DFT results

We ran HSE06 on ZrGeTe3 [R-3] and found that its calculated minimum direct energy gap is 0.66 eV and its calculated SOC-corrected band gap is 0.29 eV.
When Ag2HgSe2 [P21/c] is calculated with HSE06, the calculated minimum direct energy gap is 0.84 eV and the calculated SOC-corrected band gap is 0.81 eV.
We ran HSE06 on SrYCuS3 [Pnma] and found that its calculated minimum direct energy gap is 2.24 eV.
When InSiTe3 [P-31m] is calculated with HSE06+D3, the calculated minimum direct energy gap is 1.25 eV, the calculated SOC-corrected band gap is 0.64 eV, the mass density is 6.01 g/cm3 and the decomposition energy ΔE_d (compound minus competing phases) is -61 meV/atom.
We ran HSE06 on Gd2ZrO5 [Pnma] and found that its calculated minimum direct energy gap is 5.43 eV and its calculated SOC-corrected band gap is 5.37 eV.
We ran HSE06 on marcasite-type osmium diantimonide and found that its calculated minimum direct energy gap is 1.45 eV and its calculated SOC-corrected band gap is 0.93 eV. Measurements on OsSb2 (Pnnm) find a band gap of 0.2 eV.
When bismuth niobate [P-1] is calculated with r²SCAN, the calculated minimum direct energy gap is 3.06 eV. Experimentally, it has an optical gap of 3.36 eV (at an unstated temperature, by diffuse reflectance, on a polycrystal).
We ran HSE06 on ordered AlSb0.75As0.25 [I-42m] and found that its calculated minimum direct energy gap is 1.67 eV.
When BaBiO2Cl [Cmcm] is calculated with HSE06, the calculated minimum direct energy gap is 4.39 eV. Experimentally, it has a band gap of 3.71 eV (powder, UV-vis diffuse reflectance).
We ran HSE06 on ZnAl2Te4 [I-4] and found that its calculated minimum direct energy gap is 2.53 eV and its calculated SOC-corrected band gap is 2.23 eV.
We ran HSE06 on ZnIn4P4S [R3m] and found that its calculated minimum direct energy gap is 1.38 eV.
We ran HSE06 on Sc2TiO5 [Cmc21] and found that its calculated minimum direct energy gap is 5.09 eV, its mass density is 3.64 g/cm3 and its decomposition energy ΔE_d (compound minus competing phases) is -6 meV/atom.
When CdSb2O6 [P42/mnm] is calculated with HSE06, the calculated minimum direct energy gap is 2.21 eV, the mass density is 6.84 g/cm3 and the decomposition energy ΔE_d (compound minus competing phases) is 62 meV/atom.
We ran HSE06 on MgInAlTe4 [I-4] and found that its calculated minimum direct energy gap is 2.44 eV, its calculated SOC-corrected band gap is 2.00 eV, its mass density is 4.69 g/cm3 and its decomposition energy ΔE_d (compound minus competing phases) is -4 meV/atom.
When MgNiSi2O6 [C2/c] is calculated with HSE06, the calculated minimum direct energy gap is 6.08 eV.
We ran HSE06 on BaSn2P2 [R-3m] and found that its calculated minimum direct energy gap is 0.19 eV.